Q: What does r²SCAN give for PuPt (Cmcm)?
A: The bulk modulus is 102 GPa.

Q: What does a hybrid's calculation of manganese's light (HSE06 ΔSCF on r2SCAN+U's structure, scaled to measurement) give for Sr₂MgTeO₆ (C2/m)?
A: The energy of Mn²⁺'s emission is 1.994 eV.

Q: What does r2SCAN+rVV10 give for a (101̄2) slab of CsThSe₂ (P6₃/mmc)?
A: The surface energy is 0.57 J/m2.

Q: What does r2SCAN+rVV10 give for Ca3MoO6 (R-3)?
A: The density-of-states mass of the electrons is 4.85 mₑ, the density-of-states mass of the holes is 14.37 mₑ, the electrons' least distance to the next band, among the states near their edge is 0.09 eV, the electron mass in the lightest direction is 2.25 mₑ, the electron mass in the heaviest direction is 2.79 mₑ and the distance from the electrons' edge to the other spin's is 0.00 eV.

Q: What does r²SCAN give for a (112̄4) slab of CaRh₂Si (P6₃/mmc)?
A: The surface energy is 1.49 J/m2.

Task: estimate the r²SCAN result for Al2GeTe (I-42d).
Answer: net magnetic moment 0.00 μB/atom

Q: What does r²SCAN give for Li₂BaTe₂ (Pnma)?
A: The shear modulus is 18 GPa and the Young's modulus is 44 GPa.

Task: estimate the r²SCAN result for RaTiO₃ (R3m).
Answer: electronic permittivity by r2SCAN 5.04

Q: What does r²SCAN give for Ti₂Ta₂NbC₅ (R3m)?
A: The density is 9.41 g/cm³, the cohesive energy is 7.77 eV/atom and the states at Fermi level is 0.29 per eV per atom.

Task: estimate the r²SCAN result for AcCu2Zn9 (I41/amd).
Answer: formation energy -0.27 eV/atom

Task: estimate the r²SCAN result for Ag₂MgSiSe₄ (I4̄2m).
Answer: formation energy -0.60 eV/atom

Task: estimate the the study of a defect (r2SCAN+rVV10, against HSE06's band edges) result for a magnesium dopant on a rhodium site in RhSe₂Cl₇ (P2₁/c).
Answer: defect's formation energy in mid-gap, under the growth that favours it 1.72 eV

Q: What does r²SCAN give for the (110) surface of Ga2GeO5 (Pnnm)?
A: The surface energy is 0.64 J/m2.

Q: What does r²SCAN give for a (100) slab of Gd₈BiAl₇O₂₄ (P1̄) (remark: may be polar)?
A: The surface energy is 1.26 J/m2.

Q: What does r²SCAN give for a (0001) slab of Zr₅CuSb₃ (P6₃/mcm)?
A: The work function is 3.26 eV.

Q: What does r2SCAN+U give for Fe₂₁O₂₃ (P1)?
A: The bulk modulus is 161 GPa.